Simulation summary

| Compound | Space group | Case | Method | Remark | Result | measured |
|---|---|---|---|---|---|---|
| InGeTe3 | P-31m | sheet, 4 layers | PBEsol+D3(BJ) | - | electron affinity 4.72 eV | - |
| tetragonal HfZrTi6Mn4 | I4/mmm | - | DFT-PBEsol | - | density of states within about 0.4 eV of the Fermi energy 1.225 states/eV per atom; highest Γ-point phonon frequency of the simulation cell 332.7 1/cm; alloy formation enthalpy from the P4/mmm parent compounds ZrTi3Mn2 and HfTi3Mn2 -0.160 meV/atom | - |
| orthorhombic GaAlS3 | Cmc21 | two-dimensional crystal, 1 layer | DFT-r2SCAN | - | electron affinity 3.64 eV | - |
| orthorhombic Fe5Ni6Ge | Immm | - | DFT-r2SCAN | - | average volume per atom 11.3 Å3/atom | - |
| Mg2Cd3STe4 | R3m | - | PET-MAD-S 1.6 (machine-learned potential) | - | E_form -0.83 eV atom⁻¹ | - |
| Ba3AuAg3 | C2/m | - | rMS-RPBEl | - | density of states within about 0.4 eV of the Fermi energy 0.597 states/eV per atom | - |
| Sr4CaB3PN5 | Pm | middle pair | SevenNet-0 (machine-learned potential) | doubtful: the cells may differ in a second way, such as a distortion that only some of them made, so their differences needn't come from the stated change | defect–defect interaction energy (negative if attractive) -0.773 eV | - |
| Sr3TaGa2O9 | P-3m1 | Ge substituting for Ga, 1 in 4 | vdW-DF3-opt1 | doubtful: it includes the strain energy of another functional's geometry | ΔE_sub -1.37 eV | - |
| monoclinic Ga2Al2B2As5P | C2 | - | DFT-r2SCAN | - | E_form -0.24 eV atom⁻¹ | - |
| tetragonal ScCo2NiC | P4/mmm | neutral Co on the Sc site (CoSc), 30-atom cell | DFT-HSE06 | - | density of states within about 0.4 eV of the Fermi energy 0.159 states/eV per atom; spin polarisation in the vicinity of the Fermi level -21.61 %; net magnetic moment of the simulation cell (spin only) 24.45 μB; maximum site-projected spin moment 2.348 μB | - |
| Ti6V7 | R-3m | neutral Ti vacancy (14-fold site), 52-atom cell, V-rich | DFT-HSE06 | doubtful: it includes the strain energy of another functional's geometry | formation enthalpy 1.95 eV | - |
| HfNbV2O8 | Cm | Ta substituting for V (6-fold site), 1 in 6 | DFT-r2SCAN | - | a-axis lattice constant 12.64 Å; lattice constant b 3.887 Å; length of lattice vector c 6.707 Å; average nearest-neighbor distance at the 6-coordinate dopant site 2.013 Å; per-atom volume change ΔV/V0 2.045 % | - |
| rhombohedral Hf2PdNiSi2 | R3m | - | DFT-HSE06 | - | hole eff. mass (directional harmonic avg.) 0.543 m_0; Voigt–Reuss–Hill shear modulus 79.53 GPa; aggregate Young's modulus Y (VRH) 204.7 GPa; second-order elastic constant C11 269.0 GPa; second-order elastic constant C12 110.9 GPa; second-order elastic constant C13 98.54 GPa | - |
| orthorhombic CoN2O2I | Pnma | substitutional C impurity at the N site (CN) (site 1 of 2), 1 in 16 | rVV10 | doubtful: the cell isn't fully relaxed | ΔE_sub -0.73 eV | - |
| orthorhombic lanthanum orthoferrite (LaFeO3) | Pnma | - | DFT-HSE06 | - | maximum site-projected spin moment 4.129 μB | ordered moment 3.77 μB (powder, for Fe, time-of-flight neutron diffraction) |
| monoclinic CsSiTe3 | Cc | substitutional P impurity at the Si site (PSi) (site 1 of 2), 1 in 8 | DFT (LDA) | doubtful: it includes the strain energy of another functional's geometry | ΔE_sub 1.17 eV | - |
| ferruccite (NaBF4) | Cmcm | (100) surface, 3.4 Å film | DFT-r2SCAN | - | theoretical lowest direct band-gap energy E_dir 8.731 eV | - |
| tetragonal CaMg5La2(1 0 0) surface | I4/mmm | 9.9 Å film | DFT-PBEsol | - | theoretical electronic band gap 0.00 eV | - |
| tetragonal ScSbTe | I4/mmm | neutral N interstitial (N_i), 30-atom cell, from the pure elements | PET-OMat-S (machine-learned potential) | - | formation enthalpy 1.24 eV | - |
| BaGa4Al3 | P4/mmm | Hg substituting for Al (8-fold site), 1 in 12 | TM | - | density of states within about 0.4 eV of the Fermi energy 0.300 states/eV per atom | - |
| monoclinic strontium dicarbide (SrC2) | C2/m | - | DFT-r2SCAN | - | average volume per atom 19.4 Å3/atom | SrC2 (I4/mmm): volume 19.09 Å³/atom (diffraction) |
| orthorhombic TaNbW6(0 1 0) surface | Imm2 | 11.2 Å film | DFT-PBEsol | - | surface energy γ 3.39 J/m² | - |
| rhombohedral Cu3Si2 | R-3m | - | PET-OMat-S (machine-learned potential) | - | average volume per atom 12.6 Å3/atom | - |
| orthorhombic Y3Ni2Si2(0 1 0) surface | Immm | 10.1 Å film | DFT (LDA) | - | WF 3.82 eV | - |